Simulation summary

cupric oxide (CuO) (space group P4_2/mmc)
functional: BEEF-vdW
remark: without LO-TO splitting
highest optical phonon frequency at Γ: 512 cm⁻¹
expt.: CuO (monoclinic tenorite, C2/c): highest zone-centre phonon = 633.5 cm⁻¹ (powder, in situ Raman)

SrAgCu2 (space group R-3m)
functional: LDA+SOC
remark: doubtful: it includes the strain energy of another functional's geometry
heat of formation: -0.03 eV/atom

scheelite-type lutetium orthovanadate (space group I4_1/a)
functional: r2SCAN+D3(BJ)-ATM
average ε∞: 4.863
direction-averaged n(0): 2.205
ne − no: -0.115

Ir4GeSi (space group P4/mmm)
functional: DFT-PBEsol
heat of formation: -0.22 eV/atom

YV2Ge2 (space group I4/mmm)
functional: DFT-PBEsol
c-axis resistivity scaling figure of merit (ρ0λ): 34.59 10⁻¹⁶ Ω m²
Poisson's ratio (Voigt–Reuss–Hill average): 0.320

NaCl2F (space group P4/mmm)
functional: DFT (LDA)
remark: without LO-TO splitting
highest optical phonon frequency at Γ: 484 cm⁻¹

ScGa2N3 (space group Imm2)
functional: PET-OMAD-S (machine-learned potential)
heat of formation: -0.94 eV/atom

BaSbO3 (space group P-1)
functional: vdW-DF2
remark: doubtful
average electron effective mass: 0.28 m₀